Computed values

V3NbC2N2 (space group Pmm2) | GGA-PBEsol | mean atomic volume: 9.3 A^3/atom
ordered CdS0.4Se0.4Te0.2 (space group I-4m2) | r²SCAN+D3(BJ) | mean atomic volume: 28.1 A^3/atom
ordered Si0.5Ge0.5 (space group P-3m1) | PET-OMAD-S (machine-learned potential) | mean atomic volume: 21.2 A^3/atom
α2-AlTi3 | SevenNet-l3i5 (machine-learned potential) | mean atomic volume: 16.7 A^3/atom; vs measured: volume 16.72 Å³/atom (300 K, diffraction)
Bi2PtNi (space group P-3m1) | GGA-PBEsol | mean atomic volume: 20.8 A^3/atom
PdB (space group Cmcm) | TM | mean atomic volume: 10.2 A^3/atom
Cu2YLaO2Te2 (space group P4mm) | r²SCAN | mean atomic volume: 19.6 A^3/atom
VNbN (space group P4/nmm) | r²SCAN | mean atomic volume: 11.6 A^3/atom
SiS2 (space group Pna21) | HISS | mean atomic volume: 21.9 A^3/atom; vs measured: SiS2 (I-42d): volume 21.34 Å³/atom (diffraction)
MoTe2 (space group P-6m2) | rev-vdW-DF2 | mean atomic volume: 28.3 A^3/atom; vs measured: MoTe2 (P63/mmc): volume 24.96 Å³/atom (diffraction)
ordered CuTlSe1.5S0.5 (space group C2), at 4 gigapascals | GGA-PBEsol | mean atomic volume: 22.8 A^3/atom
ZnMg5 (space group R32) | r²SCAN | mean atomic volume: 20.8 A^3/atom